| compound | space group | system | method | result | observed |
|---|---|---|---|---|---|
| Rb2CaH2Cl2 | P4/mmm | - | r²SCAN+D3(BJ) | lattice parameter a 4.555 Å; mass density 2.388 g/cm^3; average nearest-neighbour interatomic distance 2.677 Å | - |
| GaAlAs2 | P1 | Cm-ordered | r2SCAN | lattice parameter a 4.012 Å; unit-cell edge length b 6.945 Å; lattice parameter c 6.948 Å; mass density 4.486 g/cm^3; average nearest-neighbour interatomic distance 2.455 Å | - |
| KGeI3 | Pm-3m | - | r2SCAN | lattice parameter a 5.878 Å; mass density 4.026 g/cm^3; average nearest-neighbour interatomic distance 3.183 Å | - |
| Mn2NiAuSb2 | R3m | biaxially strained by -1% in the (0001) plane | PBE | lattice parameter a 4.310 Å; lattice parameter c 21.86 Å; mass density 8.626 g/cm^3; average nearest-neighbour interatomic distance 2.586 Å; shortest Au–X distance (X in the first shell) 2.704 Å; distance from gold to the furthest atom in its first coordination sphere 2.859 Å | - |
| WMoS2Se2 | P-6m2 | biaxially strained by +0.5% in the (0001) plane | PBE+D3(BJ) | lattice parameter a 3.227 Å; lattice parameter c 12.43 Å; mass density 7.434 g/cm^3; average nearest-neighbour interatomic distance 2.471 Å; shortest S–X distance (X in the first shell) 2.423 Å; distance from sulfur to the furthest atom in its first coordination sphere 2.423 Å | - |
| InSe | - | 2D slab | PBEsol | lattice parameter a 3.995 Å; average nearest-neighbour interatomic distance 2.640 Å; thickness excluding van der Waals radii 5.345 Å; shortest In–X distance (X in the first shell) 2.640 Å; distance from indium to the furthest atom in its first coordination sphere 2.776 Å | - |
| WNbP2Br2 | P-6m2 | - | rev-vdW-DF2 | lattice parameter a 3.268 Å; lattice parameter c 12.54 Å; mass density 7.136 g/cm^3; average nearest-neighbour interatomic distance 2.561 Å; shortest Br–X distance (X in the first shell) 2.660 Å; distance from bromine to the furthest atom in its first coordination sphere 2.660 Å | - |
| Al2PSb | P-4m2 | - | PBE | lattice parameter a 4.139 Å; lattice parameter c 5.880 Å; mass density 3.407 g/cm^3; average nearest-neighbour interatomic distance 2.494 Å | - |
| Na2IrO3 | C2/m | - | r2SCAN | lattice parameter a 5.482 Å; unit-cell edge length b 9.471 Å; lattice parameter c 5.535 Å; mass density 7.025 g/cm^3; average nearest-neighbour interatomic distance 2.121 Å; cell angle beta (conventional cell) 109.7 deg | a = 5.427, b = 9.395, c = 5.614 Å (monoclinic honeycomb, single crystal, x-ray diffraction, on the paper's own axes) |
| Ba2ZrTiO6 | Amm2 | - | PBE | lattice parameter a 8.167 Å; unit-cell edge length b 5.933 Å; lattice parameter c 5.979 Å; mass density 5.843 g/cm^3; average nearest-neighbour interatomic distance 2.143 Å; shortest Ti–X distance (X in the first shell) 1.842 Å | - |
| Ga2AlB3N6 | P3m1 | - | PBE | lattice parameter a 2.886 Å; lattice parameter c 14.37 Å; mass density 4.533 g/cm^3; average nearest-neighbour interatomic distance 1.686 Å | - |
| CdHg2Zn2S5 | Imm2 | - | r2SCAN | lattice parameter a 4.002 Å; unit-cell edge length b 20.35 Å; lattice parameter c 5.673 Å; mass density 5.783 g/cm^3; average nearest-neighbour interatomic distance 2.415 Å | - |
| SrLa2Sn3O9 | P-3m1 | 2.5 GPa | PBEsol | lattice parameter a 5.836 Å; lattice parameter c 7.166 Å; mass density 6.799 g/cm^3; average nearest-neighbour interatomic distance 2.193 Å; shortest O–X distance (X in the first shell) 2.034 Å; distance from oxygen to the furthest atom in its first coordination sphere 2.096 Å | - |
| LiVSi2O6 | C2/c | - | PBE+U | lattice parameter a 9.776 Å; unit-cell edge length b 8.746 Å; lattice parameter c 5.386 Å; cell angle beta (conventional cell) 109.9 deg | a = 9.634, b = 8.586, c = 5.304 Å (monoclinic pyroxene, 300 K, X-ray powder diffraction, on the paper's own axes) |
| Si4C3Ge | Amm2 | - | r2SCAN | lattice parameter a 3.207 Å; unit-cell edge length b 6.663 Å; lattice parameter c 9.443 Å; mass density 3.638 g/cm^3; average nearest-neighbour interatomic distance 1.958 Å; shortest Ge–X distance (X in the first shell) 2.216 Å | - |
| TaNbCo6 | P-6m2 | -2.4% uniaxial strain along [0001] | PBEsol | lattice parameter a 5.130 Å; lattice parameter c 3.994 Å; mass density 11.44 g/cm^3; average nearest-neighbour interatomic distance 2.450 Å; shortest Ta–X distance (X in the first shell) 2.538 Å; distance from tantalum to the furthest atom in its first coordination sphere 2.566 Å | - |
| BaB2ZrO6 | R-3 | -2% biaxial strain in the (0001) plane | PBEsol | lattice parameter a 5.068 Å; lattice parameter c 17.46 Å; mass density 4.439 g/cm^3; average nearest-neighbour interatomic distance 1.578 Å; shortest Zr–X distance (X in the first shell) 2.074 Å; distance from zirconium to the furthest atom in its first coordination sphere 2.074 Å | - |
| SrFe5O8 | P4/m | - | PBE+U | lattice parameter a 7.845 Å; lattice parameter c 3.371 Å | - |
| Fe3AsO7 | R3m | FM state | PBE | lattice parameter a 8.263 Å; lattice parameter c 7.133 Å; mass density 4.186 g/cm^3; average nearest-neighbour interatomic distance 1.830 Å | - |
| Hf2Ti3C5 | R-3m | biaxially strained by -0.5% in the (0001) plane | PBE | lattice parameter a 3.150 Å; lattice parameter c 38.66 Å; mass density 8.405 g/cm^3; average nearest-neighbour interatomic distance 2.222 Å; shortest C–X distance (X in the first shell) 2.197 Å; distance from carbon to the furthest atom in its first coordination sphere 2.278 Å | - |
| PbSi4C5 | R3m | -1% [0001] uniaxial strain | PBE | lattice parameter a 3.223 Å; lattice parameter c 39.57 Å; mass density 5.311 g/cm^3; average nearest-neighbour interatomic distance 1.903 Å; shortest Si–X distance (X in the first shell) 1.825 Å; distance from silicon to the furthest atom in its first coordination sphere 1.957 Å | - |
| NaMnO2 | P2/c | - | PBEsol | lattice parameter a 2.833 Å; unit-cell edge length b 6.292 Å; lattice parameter c 5.539 Å; mass density 4.293 g/cm^3; average nearest-neighbour interatomic distance 2.013 Å; cell angle beta (conventional cell) 120.5 deg | NaMnO2 (β, Pmmn): density 4.2 g/cm³ |
| HfOS | P213 | - | PBEsol | lattice parameter a 5.629 Å; mass density 8.435 g/cm^3; average nearest-neighbour interatomic distance 2.224 Å | a = 5.682 Å (single crystal, X-ray diffraction) |
| CuVOTe | P4/nmm | biaxially strained by -1% in the (001) plane | PBEsol | lattice parameter a 3.553 Å; lattice parameter c 9.485 Å; mass density 7.158 g/cm^3; average nearest-neighbour interatomic distance 2.299 Å; shortest Te–X distance (X in the first shell) 2.663 Å; distance from tellurium to the furthest atom in its first coordination sphere 2.663 Å | - |